Simulation summary

Within DFT (r2SCAN), PtCo3Mn4 in P4/mmm is found to have an atomic volume of 12 Å^3/atom.
MgCaLi2Br6 in R3 was studied in DFT-PBEsol (remark: without LO-TO splitting), where its maximum zone-center phonon frequency (no LO-TO splitting) equals 290 1/cm.
Within DFT-PBEsol, NiCu4Pt2Rh in I4/mmm ((001) plane strained biaxially by -1%) is found to have an atomic volume of 12 Å^3/atom.
ZnBa2SeO6 in R-3m was studied in PET-MAD-S 1.6 (machine-learned potential), where its isotropic shear modulus μ (Hill approximation) equals 62.45 GPa, its E_VRH equals 159.0 GPa, its c11 equals 211.0 GPa, its c12 equals 74.62 GPa, its c13 equals 62.77 GPa and its c33 equals 230.1 GPa.
PbCu2RhSc4 in R-3m was studied in PET-OMat-S (machine-learned potential), where its isotropic shear modulus μ (Hill approximation) equals 33.37 GPa, its E_VRH equals 88.32 GPa, its c11 equals 136.0 GPa, its c12 equals 68.51 GPa, its c13 equals 55.84 GPa and its c33 equals 121.4 GPa.
Within r²SCAN+rVV10, GeAs2Te4 in R-3m (R-3m chemical order, 20% hetero-pairs) is found to have an atomic volume of 28 Å^3/atom.
Within hybrid DFT (HSE06), Pt3Ag5 in Cmmm (remark: doubtful: it includes the strain energy of another functional's geometry) is found to have a ΔHf of 0.0 eV atom⁻¹.
Within SevenNet-0 (machine-learned potential), Sc4O in Cmce (remark: doubtful: it relaxed to a cell whose proportions differ from the given one's by over 8%) is found to have a ΔHf of -1.3 eV atom⁻¹.
Within MS2, BaCaHf2O6 in P4/mmm is found to have a theoretical Eg (direct) of 3.947 eV.
Within SevenNet-l3i5 (machine-learned potential), TcBa2Se4 in I4/mmm (remark: doubtful: it relaxed to a cell whose proportions differ from the given one's by over 8%; without LO-TO splitting) is found to have a maximum zone-center phonon frequency (no LO-TO splitting) of 169 1/cm.
C4H5BrN2O in P-1 (at 3 GPa) was studied in HSE12+SOC (remark: doubtful), where its CBM effective mass equals 2.11 m₀.
Within r²SCAN+D3(BJ), C14H20AuF12N2O2 in P2/c is found to have a mass density of 2.294 g/cm³, a mean nearest-neighbour distance of 1.206 Å, a lattice parameter a of 12.36 Å, a cell parameter along the b axis of 6.517 Å, a c-axis length of 14.04 Å and a lattice angle β of the conventional cell of 120.5 degrees.
GaCd2CuSe4 in Pmn2_1 was studied in hybrid DFT (HSE06), where its theoretical bandgap equals 1.4 eV.
W2NiLa2Sr2O12 in R-3m (at 20 GPa) was studied in BLYP, where its maximum local spin moment equals 1.512 μB. Experimentally, W2NiLa2Sr2O12 (R-3) at ambient pressure has an ordered moment of 1.84 μB (for Ni, 1.7 K, neutron powder diffraction).
Within DFT (r2SCAN), FeNi2Nb in P4/mmm is found to have a density of states within about 0.2 eV of the Fermi energy of 0.934 states/eV per atom, an average electron speed at the Fermi level of 2.662 10⁵ m/s, a spin polarisation near the Fermi level of -63.56 %, a maximum local spin moment of 2.854 μB and an orbital moment m_orb of the most strongly magnetic element of 0.039 μB.
Within GFN1-xTB (tight binding), CuIr8 in I4/mmm (remark: without LO-TO splitting) is found to have a maximum zone-center phonon frequency (no LO-TO splitting) of 151 1/cm.